DFT (PBEsol) predicts that HfTiVN₃ (P3m1) has a computed band-gap energy of 0.0 eV.

PW91 predicts that ScInGa₂O₆ (R3) (+2.25% biaxial strain parallel to (0001)) has a CBM effective mass of 0.28 mₑ.

LAK predicts that InTaO2S2 (Cmmm) (remark: doubtful) has a D(E) averaged from about 0.2 eV below to about 0.2 eV above E_F of 0.050 states/eV per atom.

PW91 predicts that B2 HfCo (Pm3̄m) has a computed band-gap energy of 0.0 eV.

HSE06@PBE predicts that K₂HCl (P4/mbm) (using the Tl₂HCl cell parameters) has a computed lowest direct band-gap energy E_dir of 4.958 eV.

DFT (PBEsol) predicts that rock-salt YS (Fm-3m) (at 1 GPa) has an atomic volume of 20 A^3/atom. Experimentally, YS (Fm-3m) at ambient pressure has a volume of 20.65 Å³/atom (diffraction).

PET-OMat-S (machine-learned potential) gives LuPtSn₂ (P4/mmm) a lowest zone-centre optic mode frequency (negative when imaginary) of 32.30 cm-1.

DFT (PBE) predicts that ordered PbS₀.₅Se₀.₅ (Pmm2) has a lowest zone-centre optic mode frequency (negative when imaginary) of -40.49 cm-1.

DFT (PBEsol) predicts that wurtzite ZnS (uniaxial [112̄0] strain of +2.4%) has an atomic volume of 19 A^3/atom. As measured, unstrained ZnS (P63mc) has a volume of 19.81 Å³/atom (diffraction).

r2SCAN meta-GGA predicts that Ca3PbF8 (P4/mmm) (+5.4% shear strain between [110] and [001]) has a CBM effective mass of 1.29 mₑ.

DFT-LDA gives Ti₃Co₃GeSi₂ (P6̄) a formation energy of -0.8 eV/atom.

DFT (PBE) predicts that ordered Zr₀.₅Ti₀.₅H₂ (C2/m) (-2% biaxial strain parallel to (001)) has an atomic volume of 8 A^3/atom.

PBE+D3 gives In₇P₅As₂ (Imm2) (Imm2 configuration, 48% heteroatomic pairs) an atomic volume of 27 A^3/atom.

rev-vdW-DF2 gives a sheet of GeS (on the lattice of GeSe) an ionisation energy of 5.4 eV.

LAK predicts that W2NbC3 (Immm) (remark: doubtful: it includes the strain energy of another functional's geometry) has a formation energy of 0.0 eV/atom.

vdW-DF-cx predicts that WTaS₄ (P6̄m2) (using the WReS₄ cell parameters) has a D(E) averaged from about 0.2 eV below to about 0.2 eV above E_F of 0.386 states/eV per atom.

PET-MAD-S 1.6 (machine-learned potential) predicts that Pb₅C₃Ge₂ (P3m1) has an atomic volume of 24 A^3/atom.

MACE-MPA-0 (machine-learned potential) predicts that V₅Mn₅Si₆ (P31m) (remark: not the ground state) has a lowest zone-centre optic mode frequency (negative when imaginary) of 107.9 cm-1.

vdW-DF-C09 gives BaSrOSe (P4/mmm) (pressurized to 2 GPa) an atomic volume of 26 A^3/atom.

WC gives Au₆HgSn (R3̄m) a D(E) averaged from about 0.2 eV below to about 0.2 eV above E_F of 0.282 states/eV per atom.

AM05 gives TaWMoRu (F4̄3m) (+1% biaxial strain parallel to (001)) an atomic volume of 16 A^3/atom.

LAK gives TiSiO₄ (F4̄3m) an atomic volume of 21 A^3/atom.

DFT (PBE) gives CuNi (P6̄m2) (pressurized to 2.5 GPa) a computed band-gap energy of 0.0 eV.

rev-vdW-DF2 gives TiGeO4 (P21/c) (-1.5% uniaxial strain along [100]) an atomic volume of 10 A^3/atom.